First-principles data

| Formula | Space group | System | Functional | Remark | Result | experimental value |
|---|---|---|---|---|---|---|
| Cd2SeTe | P-4m2 | Sb_Te, x_Sb = 12.5% | DFT (PBEsol) | - | calculated largest eigenvalue gap in the neighborhood of the Fermi level 0.216 eV; calculated E_LUMO − E_HOMO 0.000 eV | - |
| CdSe | Cmc21 | under -0.8% of biaxial strain in the (11-20) plane | HSE06@PBE | - | calculated largest eigenvalue gap in the neighborhood of the Fermi level 1.449 eV; calculated E_LUMO − E_HOMO 1.449 eV | unstrained CdSe (phase not stated): band gap = 1.74 eV (bulk material) |
| Bi2Sb2Se3Te3 | P1 | Te_Se^0 (next to 1 Bi and 2 Sb), periodic cell with 30 atoms | HSE06 hybrid DFT | - | calculated largest eigenvalue gap in the neighborhood of the Fermi level 0.389 eV; calculated E_LUMO − E_HOMO 0.389 eV | - |
| Ge3SiO8 | Immm | V_Ge^0 (site 2 of 2), periodic cell with 36 atoms | WC | doubtful: the moment doesn't fit the electron count, so bands are partly filled on this k-mesh | calculated largest eigenvalue gap in the neighborhood of the Fermi level 1.733 eV; calculated E_LUMO − E_HOMO 0.000 eV | - |
| rutile-type ZrO2 | P42/mnm | neutral O vacancy, 24-atom cell | r2SCAN+rVV10 | - | calculated largest eigenvalue gap in the neighborhood of the Fermi level 2.893 eV; calculated E_LUMO − E_HOMO 0.912 eV | ZrO2 (phase not stated): band gap = 5.8 eV (gate oxide) |
| Mg2SnZn3S3Se3 | P31m | Sb_Se, 1 of 9 replaced | PBE+D3(BJ) | doubtful: the moment doesn't fit the electron count, so bands are partly filled on this k-mesh | calculated largest eigenvalue gap in the neighborhood of the Fermi level 0.345 eV; calculated E_LUMO − E_HOMO 0.000 eV | - |
| In5P2AsSb2 | Cm | Sb_In^0 (next to 3 P and 1 Sb), periodic cell with 30 atoms | B3LYP | doubtful: the k-mesh, or the interpolation on it, may be too coarse | calculated largest eigenvalue gap in the neighborhood of the Fermi level 0.343 eV; calculated E_LUMO − E_HOMO 0.343 eV | - |
| Mg3Ag2Te4 | P-43m | - | DFT (PBEsol) | - | calculated largest eigenvalue gap in the neighborhood of the Fermi level 0.819 eV; calculated E_LUMO − E_HOMO 0.819 eV | - |
| zirconium platinum silicide ZrPtSi | F-43m | - | HSE06@PBE | - | calculated largest eigenvalue gap in the neighborhood of the Fermi level 1.619 eV; calculated E_LUMO − E_HOMO 1.619 eV | - |
| GeSi5 | P-3m1 | Bi substituting for Ge, 1 in 6 | DFT (PBEsol) | - | calculated largest eigenvalue gap in the neighborhood of the Fermi level 0.386 eV; calculated E_LUMO − E_HOMO 0.000 eV | - |
| Al2PAs | R3m | Ge_Al (next to 3 As and 1 P), +0.5% biaxial strain in the (0001) plane (cubic {111}), 1 in 14 substituted | PBE+D3 | - | calculated largest eigenvalue gap in the neighborhood of the Fermi level 1.404 eV; calculated E_LUMO − E_HOMO 0.000 eV | - |
| Ga2SeS | P3m1 | - | r2SCAN+rVV10 | - | calculated largest eigenvalue gap in the neighborhood of the Fermi level 1.432 eV; calculated E_LUMO − E_HOMO 1.432 eV | - |
| cadmium indium aluminum oxide CdInAlO4 | Imma | Al_i^0, periodic cell with 28 atoms | LAK | - | calculated largest eigenvalue gap in the neighborhood of the Fermi level 1.317 eV; calculated E_LUMO − E_HOMO 0.000 eV | - |
| SnPtS3Se | P3m1 | Sb_Pt, -0.8% biaxial strain in the (0001) plane (indexed on the ordered cell), 11.1% Sb doping | DFT-LDA | - | calculated largest eigenvalue gap in the neighborhood of the Fermi level 0.465 eV; calculated E_LUMO − E_HOMO 0.000 eV | - |
| InPS4 | C2 | As_S (site 1 of 2), 12.5% As-doped, under +0.75% (100) epitaxial strain | HSE06@PBE | doubtful | calculated largest eigenvalue gap in the neighborhood of the Fermi level 1.377 eV | undoped InPS4 (I-4): band gap = 3.44 eV |
| MgZnO2 | P3m1 | neutral O vacancy (next to 4 Zn), 32-atom cell | PW91 | - | calculated largest eigenvalue gap in the neighborhood of the Fermi level 2.117 eV; calculated E_LUMO − E_HOMO 2.117 eV | Mg0.5Zn0.5O (alloy): band gap = 4.5 eV (film) |
| GaAl6PAs6 | Imm2 | neutral Al vacancy (site 3 of 6), 28-atom cell | PBEsol+D3 | - | calculated largest eigenvalue gap in the neighborhood of the Fermi level 0.817 eV; calculated E_LUMO − E_HOMO 0.000 eV | - |
| tin silicide SnSi9 | Cm | - | HSE06 hybrid DFT | - | calculated largest eigenvalue gap in the neighborhood of the Fermi level 1.000 eV; calculated E_LUMO − E_HOMO 1.000 eV | - |
| scandium aluminum nitride Sc2AlN3 | Immm | Pb_Sc, 1 of 10 replaced | DFT (PBE) | - | calculated largest eigenvalue gap in the neighborhood of the Fermi level 0.865 eV; calculated E_LUMO − E_HOMO 0.000 eV | - |
| WSeTe | - | neutral Te vacancy in a sheet, 36-atom cell | HSE06 hybrid DFT | - | calculated largest eigenvalue gap in the neighborhood of the Fermi level 1.595 eV; calculated E_LUMO − E_HOMO 1.595 eV | - |
| magnesium cadmium telluride MgCdTe2 | P3m1 | Bi_Mg, 1 of 9 replaced | HSEsol | - | calculated largest eigenvalue gap in the neighborhood of the Fermi level 1.713 eV; calculated E_LUMO − E_HOMO 0.000 eV; largest on-site spin moment 0.033 μ_B | - |
| GeSb2Se2Te2 | R3m | - | rev-vdW-DF2 | - | calculated largest eigenvalue gap in the neighborhood of the Fermi level 0.250 eV; calculated E_LUMO − E_HOMO 0.250 eV | - |
| defect chalcopyrite mercury gallium selenide | - | - | DFT (PBEsol) | - | calculated largest eigenvalue gap in the neighborhood of the Fermi level 0.926 eV; calculated E_LUMO − E_HOMO 0.926 eV | band gap = 1.95 eV (300 K, unpolarized, optical absorption) |
| SnGeO4 | P-421m | - | PBEsol0 | - | calculated largest eigenvalue gap in the neighborhood of the Fermi level 3.576 eV; calculated E_LUMO − E_HOMO 3.576 eV | - |